Simulation summary

PdPtSi (C2/m), Au(Pd), 1 in every 8 substituted by DFT (PBE) (remark: doubtful: it includes the strain energy of another functional's geometry) => substitution energy 1.1 eV
Sn2GeSe6, V(Sn) (q = 0) in a sheet, supercell of 27 atoms by PBE+D3(BJ) (remark: doubtful) => electron affinity 4.9 eV
black arsenic, 2D sheet, 3 ML by PBEsol+D3(BJ) => work function 4.4 eV; vs measured: As (R-3m): work function = 3.75 eV (photoelectric)
GeSi3C3Sn (P3m1) by DFT (PBE) => density of states within about 0.2 eV of the Fermi level 0.133 states/eV per atom
BST50 (BaSrTi2O6) (I4mm) by DFT (PBEsol) => density 5.615 g/cm³, mean distance to the nearest neighbour 2.082 Å, lattice constant a 5.564 Å, lattice constant c 7.960 Å, mean distance from Ba to its 12 nearest neighbours 2.794 Å, mean distance from Sr to its 12 nearest neighbours 2.794 Å
Cd2Na5As3 (I4/mmm), V(Cd) (q = 0), supercell of 30 atoms by LAK => density of states within about 0.4 eV of the Fermi level 0.427 states/eV per atom
MoWTe4 (Pmn21), 2D sheet, 4 ML by PBE+D3(BJ) => mean distance to the nearest neighbour 2.740 Å, height between the outermost atoms 24.46 Å, mean spacing of the layers 6.771 Å
MoTiN2 (P-6m2), (11-20)-oriented surface, 7.0-Å-thick slab by DFT (PBEsol) => density of states within about 0.2 eV of the Fermi level 0.649 states/eV per atom
Al2PAs (R3m), Mg(Al) (next to 1 As and 3 P), 1 in every 14 substituted by DFT (r2SCAN) => lattice constant a 3.946 Å, lattice constant c 19.48 Å, mean distance from the doped site to its 4 nearest neighbours 2.530 Å, change in volume per atom 1.199 %
AlInO3 (R32), Mo(In), 1 in every 8 substituted by DFT (PBEsol) => net spin moment of the cell 3 μB
CuGaI4 (I-4), neutral Ga vacancy, 30-atom cell by DFT (PBEsol) => mean outward shift of the defect site's first shell of neighbours -0.369 Å, largest shift of a host atom 0.601 Å
Sn2Ti3Sb2 (C2/m), (0 0 1)-oriented surface, 10.7-Å-thick slab by SevenNet-l3i5 (machine-learned potential) => surface energy 0.5 J/m²
InScO3 (R3c) by DFT (PBEsol) => shear modulus (Hill average) 70.87 GPa, Young's modulus (Hill average) 187.4 GPa, elastic constant C11 295.7 GPa, elastic constant C12 154.6 GPa, elastic constant C13 118.9 GPa
1T-titanium diselenide, 2D sheet, 3 ML by r2SCAN+rVV10 => work function 5.5 eV
monoclinic lithium zirconate, (0 1 0)-oriented surface, 13.6-Å-thick slab by DFT (r2SCAN) => calculated smallest direct gap 3.462 eV; vs measured: bulk Li2ZrO3 (C2/c): smallest direct gap = 5.5 eV (powder, UV-vis diffuse reflectance)
InBiAsSb (R3m), (11-20)-oriented surface, 4.1-Å-thick slab by DFT (LDA) => density of states within about 0.2 eV of the Fermi level 0.374 states/eV per atom